Calculated properties

* LiBaAs (space group P-6m2): r2SCAN+rVV10 density 4.53 g/cm3, energy relative to the most stable decomposition products 44 meV per atom, cohesive energy 3.45 eV/atom
* Co<sub>3</sub>KO<sub>12</sub>Ru<sub>4</sub> (space group Im-3): r2SCAN magnetic moment 0.0 Bohr magnetons per atom
* As<sub>3</sub>Mn<sub>3</sub>Ni<sub>2</sub>Pd (space group Amm2): r2SCAN ΔE<sub>f</sub> -0.4 eV/atom
* nickel oxyhydroxide (NiO(OH)) (space group P2<sub>1</sub>): r2SCAN+U maximum local magnetic moment 1.03 Bohr magnetons, saturation magnetization 0.35 T, modulus of the electron spin polarization P(E<sub>F</sub>) 100 %, energy advantage of parallel spin alignment over the best alternative arrangement 11 meV per magnetic atom
* CrNaO<sub>4</sub>Ti (space group P2/c): r2SCAN mean atomic volume 12 Å^3/atom
* FeSbV (space group F-43m): r2SCAN magnetic moment 0.0 Bohr magnetons per atom
* Ru₃ThNdSi₃ (space group P4/nmm, No. 129): r2SCAN mean atomic volume 18 Å^3/atom
* ordered Na<sub>0.5</sub>Li<sub>0.5</sub>InSn (space group P-4m2): r2SCAN magnetic moment 0.0 Bohr magnetons per atom
* rubidium tetrachlorochromate(II) (Rb<sub>2</sub>CrCl<sub>4</sub>) (space group Cmce): r2SCAN+U+rVV10 density 3.02 g/cm3, energy relative to the most stable decomposition products -16 meV per atom; vs experiment: Rb2CrCl4 (phase not stated): density = 2.91 g/cm³
* Li<sub>4</sub>Mn<sub>2</sub>N<sub>6</sub>Sr<sub>3</sub> (space group C2/m): r2SCAN mean atomic volume 12 Å^3/atom
* MoNbW<sub>8</sub> (space group R3m): r2SCAN bulk elastic modulus 300 GPa
* GeIrTa (space group Pnma): PBE calculated band gap 0.0 eV; vs experiment: GeIrTa (cubic half-Heusler (LiAlSi-type), F-43m): band gap = 1.64 eV (ceramic, 300 K, UV-vis diffuse reflectance)
* BrTe<sub>2</sub>Tl<sub>5</sub> (space group I4/mcm): PBE mean atomic volume 36 Å^3/atom
* F<sub>3</sub>SnTl (space group R3m): r2SCAN+rVV10 magnetic moment 0.0 Bohr magnetons per atom
* Bi<sub>2</sub>MgO<sub>6</sub>Pt (space group P2<sub>1</sub>/c): r2SCAN magnetic moment 0.0 Bohr magnetons per atom
* CsCuFeF6 (space group C2/m): r2SCAN+U density 4.32 g/cm3
* niobium disulfide (NbS<sub>2</sub>) (space group R3m): PBE magnetic moment 0.0 Bohr magnetons per atom
* CoCrDy<sub>2</sub>O<sub>6</sub> (space group P2<sub>1</sub>/c): a test of r2SCAN's magnetic order (no splitting calculated) mean AM spin splitting at the HSE06 level 0.000 eV
* Pt3Tl2 (space group P63/mmc): r2SCAN magnetic moment 0.0 Bohr magnetons per atom
* hexagonal Mn<sub>5</sub>Si<sub>3</sub> (space group P6<sub>3</sub>/mcm): r2SCAN density 5.89 g/cm3, cohesive energy 4.15 eV/atom, total density of states (TDOS) at E<sub>F</sub> 0.35 per eV per atom; vs experiment: density = 6.01 g/cm³ (hexagonal)
* CaF<sub>4</sub>Zn (space group I4<sub>1</sub>/a): r2SCAN0 ΔE<sub>f</sub> -3.5 eV/atom
* MnNiY (space group Imma): r2SCAN maximum local magnetic moment 3.47 Bohr magnetons, saturation magnetization 0.73 T, modulus of the electron spin polarization P(E<sub>F</sub>) 28 %, energy advantage of parallel spin alignment over the best alternative arrangement 75 meV per magnetic atom
* Al₄MnKRbO₉ (space group Cmcm, no. 63): r2SCAN+U magnetic moment 0.0 Bohr magnetons per atom
* Cl<sub>5</sub>K<sub>3</sub>V (space group P6<sub>3</sub>/mcm): r2SCAN+rVV10 mean atomic volume 25 Å^3/atom